cubic Laves phase GdIr2: theory against experiment

Formation energy: calculated: RPBE -0.766 eV/atom; HSE06, corrected for spin-orbit coupling -0.817 eV/atom; DFT-PBEsol -0.767 eV/atom; B3LYP -0.945 eV/atom; rVV10 -0.802 eV/atom; DFT (LDA) -0.791 eV/atom; DFT-r2SCAN -0.828 eV/atom; HSEsol -0.816 eV/atom; DFT-PBE -0.778 eV/atom; PET-OMat (a learned potential that was trained on PBE), at its own relaxed structure and not DFT's -0.779 eV/atom; HSE06+D3 -0.857 eV/atom; PBE0 -0.823 eV/atom; DFT-HSE06 -0.807 eV/atom; BEEF-vdW -0.782 eV/atom | measured: -210 kJ/mol, or -0.71 eV/atom (formation enthalpy, powder, direct synthesis calorimetry)
Lattice constant a: calculated: vdW-DF-cx 7.528 Å; DFT-PBEsol 7.512 Å; r2SCAN+rVV10 7.538 Å; DFT-PBE 7.608 Å; vdW-DF2 7.819 Å; rVV10 7.679 Å; PBE0 7.552 Å; DFT-HSE06 7.549 Å; DFT-r2SCAN 7.565 Å; r2SCAN0 7.53 Å; r2SCAN+D3 7.532 Å; BEEF-vdW 7.642 Å; HSEsol 7.493 Å; DFT (LDA) 7.46 Å | measured: 7.55 Å (C15 Cu2Mg type)
Volume: calculated: vdW-DF2 19.91 Å³/atom; B3LYP 18.72 Å³/atom; LAK 18.62 Å³/atom; r2SCANh 17.95 Å³/atom; vdW-DF3-opt2 18 Å³/atom; DFT-HSE06 17.93 Å³/atom; PBE0 17.94 Å³/atom; MACE-MPA-0 (a learned potential that was trained on PBE), at its own relaxed structure and not DFT's 18.42 Å³/atom; rev-vdW-DF2 18.06 Å³/atom; r2SCAN0 17.79 Å³/atom; DFT-PBE 18.35 Å³/atom; DFT (LDA) 17.3 Å³/atom; DFT-r2SCAN 18.04 Å³/atom; DFT-PBEsol 17.66 Å³/atom | measured: 17.93 Å³/atom (diffraction)
Net moment: calculated: r2SCAN0 2.377 μB/atom; DFT-PBE 2.34 μB/atom; AM05 2.34 μB/atom; r2SCANh 2.37 μB/atom; HSE06+D3 2.363 μB/atom; r2SCAN+rVV10 2.35 μB/atom; PBE0 2.377 μB/atom; rev-vdW-DF2 2.34 μB/atom; DFT (LDA) 2.337 μB/atom; DFT-PBEsol 2.34 μB/atom; rVV10 2.34 μB/atom; DFT-r2SCAN 2.35 μB/atom; DFT-HSE06 2.36 μB/atom; LAK 2.333 μB/atom | measured: 2.3 μB (saturation moment per atom, MgCu2 type, 0 K)